Calculated properties

With PET-MAD-S 1.6+D3(BJ) (machine-learned potential), we obtain for ordered MoS1.25Te0.25Se0.5 in Pm, monoclinic an energy of formation of -0.87 eV per atom.
Calculations on a sheet of SiP with r2SCAN yield a mean distance to the nearest neighbour of 2.262 Å, a height between the outermost atoms of 4.665 Å, a lattice constant a of 3.520 Å, a lattice constant b of 20.47 Å and a mean distance from Si to its 4 nearest neighbours of 2.287 Å.
Calculations on the (0001) surface plane of TiC in P63/mmc, hexagonal (17.2 Å film) with rVV10 yield a density of states within about 0.2 eV of the Fermi level of 0.146 states/eV per atom.
Calculations on InGaSe2 in P3m1 with PBE+D3(BJ) yield a lattice constant a of 3.896 Å, a lattice constant c of 16.29 Å, a density of 5.312 g/cm³, a mean distance to the nearest neighbour of 2.571 Å and a mean spacing of the layers of 8.143 Å.
With PBE, we obtain for a two-dimensional crystal of Ta3CrTe4Se4 (remark: not the ground state) a density of states within about 0.4 eV of the Fermi level of 0.451 states/eV per atom, a spin polarisation near the Fermi level of 16.24 % and a largest spin moment on one atom of 2.970 μB.
With WC, we obtain for a sheet of Mo3SeS2Te3 (remark: doubtful) an ionization potential of 5.49 eV.
With PBE, we obtain for Ga2AlAs3 in Cm, monoclinic a computed widest gap near the Fermi level of 0.885 eV and a computed gap between filled and empty levels of 0.885 eV.
With TPSS, we obtain for an antimony-for-magnesium substitution (SbMg) in MgCr2O4 in I41/amd, tetragonal (1 in 4) (remark: doubtful) a net spin moment of the cell of 0.101 μB and a largest spin moment on one atom of 2.836 μB.
With PBEsol, we obtain for the (001) surface plane of Fe in Fm-3m, cubic (18.7 Å film) (remark: doubtful) a density of states within about 0.2 eV of the Fermi level of 1.828 states/eV per atom.
Calculations on the (001) surface plane of Cu2NiSn in Cmcm, orthorhombic (8.6 Å film) with PBEsol yield a computed band gap of 0.00 eV.
Calculations on a neutral vacant boron site (VB) in LaB6 in Pm-3m, cubic (28-atom cell) with r2SCAN yield a mean outward shift of the defect site's first shell of neighbours of -0.010 Å and a largest shift of a host atom of 0.029 Å.
With PBE, we obtain for Cd3SSeTe in Imm2 a lattice constant a of 4.431 Å, a lattice constant b of 4.432 Å, a lattice constant c of 18.65 Å, a density of 5.223 g/cm³, a mean distance to the nearest neighbour of 2.673 Å and a shortest distance between two atoms of 2.606 Å.
Experiment gives the (110) surface of GaP (F-43m) an electron affinity of 3.74 eV ((110) face, photoemission ionisation energy less the band gap). With PBE, we obtain for the (110) surface of zinc-blende GaP in F-43m (9.6 Å film) an electron affinity of 4.36 eV.
With PBEsol, we obtain for a sheet of PbS an ionization potential of 4.27 eV.
Calculations on the (010) surface plane of ordered ZnS0.75Se0.25 in Cm, monoclinic (9.6 Å film) with PBE0@PBE yield an ionization potential of 7.17 eV.
Calculations on ZnSiN2 in R3m, rhombohedral with PBE yield a bulk modulus of 168 GPa.